{"compound": "trigonal AuCdSn2", "space_group": "P-3m1", "method": "r2SCAN+D3(BJ)", "DOS within ~0.4 eV of E_F [states/eV per atom]": 0.343}
{"compound": "orthorhombic ScInAlN3", "space_group": "Imm2", "method": "GGA-PBE", "computed E_g^dir [eV]": 2.103}
{"compound": "tetragonal La3Ti2N3O4", "space_group": "I-4m2", "system": "ε_biax = -1.5% in the (001) plane", "method": "GGA-PBE", "directional harmonic mean hole mass ⟨1/m_h*⟩⁻¹ [m_e]": 0.645, "total energy per atom referenced to zero strain [meV per atom]": 5.547, "mean in-plane stress (negative in compression) [GPa]": -4.565}
{"compound": "CaFCl", "space_group": "F-43m", "method": "DFT-LDA", "average volume per atom [Å³/atom]": 18.2, "experiment": "CaFCl (P4/nmm): volume 17.23 Å³/atom (diffraction)"}